DFT results

Within GAM, TiNbRh2Cu [Ama2] is found to have a density of states N(E) averaged over approximately E_F ± 0.4 eV of 0.887 states/eV per atom.
Ag2Sn2SiGeSe8 [C2] (-3% biaxial strain in the (010) plane) was studied in r2SCAN, where its density of states N(E) averaged over approximately E_F ± 0.4 eV equals 0.364 states/eV per atom, its E_strained − E_unstrained equals 2.344 meV atom⁻¹ and its average in-plane stress (tensile positive) equals -0.432 GPa.
Fe4Pt6CoNi [P4/mmm] was studied in PBEsol, where its density of states N(E) averaged over approximately E_F ± 0.4 eV equals 1.025 states/eV per atom, its near-E_F spin polarization equals -31.68 % and its maximum local spin moment equals 2.881 μB.
Within HISS+SOC, Nb2Sn3Ge [Fdd2] is found to have a density of states N(E) averaged over approximately E_F ± 0.4 eV of 0.393 states/eV per atom.
InNbBr5 [Imma] was studied in r2SCAN, where its density of states N(E) averaged over approximately E_F ± 0.4 eV equals 0.778 states/eV per atom.
TaNbC2 [C2/m] was studied in r2SCAN, where its density of states N(E) averaged over approximately E_F ± 0.4 eV equals 0.329 states/eV per atom.
YCo3 [R-3m] was studied in vdW-DF-cx, where its density of states N(E) averaged over approximately E_F ± 0.4 eV equals 1.373 states/eV per atom, its near-E_F spin polarization equals -53.78 % and its maximum local spin moment equals 1.382 μB. In the lab, it shows an ordered moment of 0.65 μB (for Co, 50 K, neutron powder diffraction).
Within r2SCAN, NbMo2Si3C6 [P3m1] is found to have a density of states N(E) averaged over approximately E_F ± 0.4 eV of 0.397 states/eV per atom.
TiNb2Ru4Al [R-3m] (R-3m order with 50% unlike pairs) was studied in SG4, where its density of states N(E) averaged over approximately E_F ± 0.4 eV equals 0.563 states/eV per atom.
Within HSE06, Fe3Co6Ni2Pd4 [Cm] (Cm order with 67% unlike pairs) (remark: doubtful: the cells may be in different spin or electronic states, so their differences needn't come from the stated change) is found to have a density of states N(E) averaged over approximately E_F ± 0.4 eV of 0.347 states/eV per atom and a near-E_F spin polarization of -39.53 %.
Y3Ni4Ge4 [Immm] was studied in r2SCAN+rVV10, where its density of states N(E) averaged over approximately E_F ± 0.4 eV equals 0.554 states/eV per atom.
Within SOGGA, Ni2Mo3O8 [P63mc] (+1% uniaxial strain along [0001]) (remark: doubtful: a label or description may not fit the structure that was computed) is found to have a density of states N(E) averaged over approximately E_F ± 0.4 eV of 0.406 states/eV per atom, a near-E_F spin polarization of -43.99 % and a maximum local spin moment of 1.480 μB. As measured, unstrained Ni2Mo3O8 (hexagonal, polar honeycomb M2Mo3O8 type, P63mc) has an ordered moment of 1.47 μB (single crystal, for Ni, 2 K, single-crystal neutron diffraction).